First-principles data

We ran GW (G0W0 from PBEsol) on hafnium dioxide [I4$_1$/amd] (with the lattice vectors of TiO$_2$) and found that its calculated smallest direct gap is 6.726 eV. When unstrained HfO2 (monoclinic, P21/c) is measured, the smallest direct gap is 5.61 eV (powder, 300 K, diffuse reflectance). We ran HSE06@PBE on NaTaN$_2$ [R$\bar{3}$m] (under biaxial strain of +3% in the (0001) plane) and found that its calculated smallest direct gap is 3.041 eV. When Na$_2$TaNbO$_6$ [R3] (under biaxial strain of +2% in the (0001) plane) is calculated with rSCAN, the calculated smallest direct gap is 2.982 eV. When PbCdSe$_2$ [R$\bar{3}$m] is calculated with PBEsol, the calculated smallest direct gap is 0.664 eV. When YScBN3 [Imm2] is calculated with PBEsol0, the calculated smallest direct gap is 2.463 eV. We ran GLLB-SC on GeHf$_2$N$_4$ [P2$_1$/m] (P = 5 GPa) and found that its calculated smallest direct gap is 3.178 eV. When In2Al2PAs3 [Cm] (-1.6% uniaxial strain along [010]) is calculated with PBEsol, the calculated smallest direct gap is 0.750 eV. When monoclinic zirconium oxide (biaxially strained by +2.25% in the (001) plane, cell otherwise fixed) is calculated with HSE06@PBE, the calculated smallest direct gap is 5.606 eV. In the lab, unstrained ZrO2 (monoclinic, P21/c) shows a smallest direct gap of 5.3 eV (electron energy loss spectroscopy). When MgCdSSe [Pmm2] is calculated with HSE06, the calculated smallest direct gap is 2.707 eV. When PSe [P$\bar{3}$m1] (uniaxial [11$\bar{2}$0] strain of +2.25%) is calculated with B3LYP (remark: doubtful: the step to a band edge, which was taken from another method's bands, may not hold here), the calculated smallest direct gap is 0.521 eV. When an ultrathin sheet of ordered Cd$_{0.5}$Zn$_{0.5}$Cl$_2$ (biaxial in-plane strain ε = +1.2%) is calculated with HSE06@PBE, the calculated smallest direct gap is 5.275 eV. We ran r2SCAN on Cs$_2$TaNbO$_6$ [Pmm2] (biaxially strained by -3.6% in the (001) plane, cell otherwise fixed) and found that its calculated smallest direct gap is 3.069 eV.